DFT results

We ran MACE-MPA-0 (machine-learned potential) on FeCoPtNi (space group No. 47) (at 1.5 GPa) and found that its average volume per atom is 12.5 Å³ per atom. When LuH₂Cl (space group No. 191) is calculated with PET-OMAD-S (machine-learned potential), the average volume per atom is 14.8 Å³ per atom. When Na₄Au₃ (space group No. 65) ((001) plane strained biaxially by +0.5%) is calculated with DFT (PBEsol), the average volume per atom is 20.3 Å³ per atom. We ran CHGNet 0.3.0+D3(BJ) (machine-learned potential) on Cd2AsCl (space group R3m) (+1.2% biaxial strain in the (0001) plane) (remark: doubtful: it relaxed to a cell whose proportions differ from the given one's by over 8%) and found that its average volume per atom is 28.3 Å³ per atom. We ran MACE-MPA-0 (machine-learned potential) on LuSc₆AlN₈ (space group No. 25) and found that its average volume per atom is 11.4 Å³ per atom. We ran CHGNet 0.3.0 (machine-learned potential) on Nb₂O₅ (space group No. 59) and found that its average volume per atom is 14.6 Å³ per atom. Measurements on Nb2O5 (C2/c) find a volume of 11.91 Å³/atom (diffraction). When half-Heusler DyPtBi ((001) plane strained biaxially by +2.4%) is calculated with MACE-MPA-0 (machine-learned potential), the average volume per atom is 26.0 Å³ per atom. When PbAl₂SnO₆ (space group No. 155) is calculated with DFT (r2SCAN), the average volume per atom is 10.7 Å³ per atom.